DFT results

* NaLi3Al4O8 (C2): DFT-PBEsol average electronic part of the relative permittivity 2.739, directionally averaged long-wavelength refractive index 1.655
* Cs2LiGaH6 (P-3m1): DFT-PBEsol average electronic part of the relative permittivity 4.011, directionally averaged long-wavelength refractive index 2.003
* NaCl-type AgCl: DFT-PBEsol average electronic part of the relative permittivity 5.469, directionally averaged long-wavelength refractive index 2.339, optical anisotropy Δn (n_e − n_o) 0.000; vs measured: electronic permittivity 4, refractive index 2.07 (printed as n_e)
* Li4Zn4As3P (P-43m): DFT (LDA) (remark: doubtful) average electronic part of the relative permittivity 11.70, directionally averaged long-wavelength refractive index 3.421
* LiAgCl2 (Pmmn): DFT-PBEsol average electronic part of the relative permittivity 4.102, directionally averaged long-wavelength refractive index 2.025
* B1 AlN: DFT-PBEsol average electronic part of the relative permittivity 5.191; vs measured: AlN (P63mc): electronic permittivity 4.6
* BaSrBiNbO6 (I-4): DFT-PBEsol average electronic part of the relative permittivity 5.996, directionally averaged long-wavelength refractive index 2.449, optical anisotropy Δn (n_e − n_o) -0.008
* MgZn4S4O (Imm2): DFT (r2SCAN) average electronic part of the relative permittivity 5.025, directionally averaged long-wavelength refractive index 2.242
* ordered CuBr0.25Cl0.75 (P-43m): DFT (r2SCAN) (remark: doubtful) average electronic part of the relative permittivity 4.673, directionally averaged long-wavelength refractive index 2.162
* Ti3GeO8 (P3m1): DFT-PBEsol average electronic part of the relative permittivity 2.926
* Rb2KNaS6 (Cm): DFT-PBEsol average electronic part of the relative permittivity 4.432, directionally averaged long-wavelength refractive index 2.105
* zinc-blende AlP (F-43m): DFT (LDA) average electronic part of the relative permittivity 8.322, directionally averaged long-wavelength refractive index 2.885, optical anisotropy Δn (n_e − n_o) 0.000; vs measured: electronic permittivity 7.54, refractive index 3 (zincblende, 298 K)
* YAlScGaN4 (Cm): DFT (r2SCAN) average electronic part of the relative permittivity 7.097, directionally averaged long-wavelength refractive index 2.664
* Zn4TeS3 (P-43m): DFT (r2SCAN) average electronic part of the relative permittivity 6.083
* defect chalcopyrite CdGa2Se4: DFT-PBEsol average electronic part of the relative permittivity 7.788, directionally averaged long-wavelength refractive index 2.791; vs measured: electronic permittivity 6.7 (in the basal plane)
* antifluorite Li2Se (Fm-3m): DFT-PBE average electronic part of the relative permittivity 4.343, directionally averaged long-wavelength refractive index 2.084, optical anisotropy Δn (n_e − n_o) 0.000
* YInAlGaO6 (R3): DFT-PBEsol average electronic part of the relative permittivity 4.403, directionally averaged long-wavelength refractive index 2.098, optical anisotropy Δn (n_e − n_o) -0.071
* CsRbNaScF6 (F-43m): DFT-PBEsol average electronic part of the relative permittivity 2.311
* CsRbCd2Br6 (Fm-3m): DFT-PBEsol (remark: doubtful) average electronic part of the relative permittivity 4.418, directionally averaged long-wavelength refractive index 2.102
* zinc-blende AlAs (F-43m): DFT-PBE average electronic part of the relative permittivity 9.560; vs measured: electronic permittivity 8.16
* Rb2PtC2 (P-3m1): DFT-PBE (remark: doubtful) average electronic part of the relative permittivity 6.943, directionally averaged long-wavelength refractive index 2.635
* Na4CrSO8 (Amm2): DFT-PBEsol average electronic part of the relative permittivity 2.611, directionally averaged long-wavelength refractive index 1.616
* thortveitite (Sc2Si2O7): DFT-PBEsol average electronic part of the relative permittivity 3.596, directionally averaged long-wavelength refractive index 1.896; vs measured: refractive index 1.793 (thortveitite, single crystal, at 589 nm, middle principal value)
* HfSiC2 (R3m): DFT-PBE (remark: doubtful) average electronic part of the relative permittivity 11.88, directionally averaged long-wavelength refractive index 3.446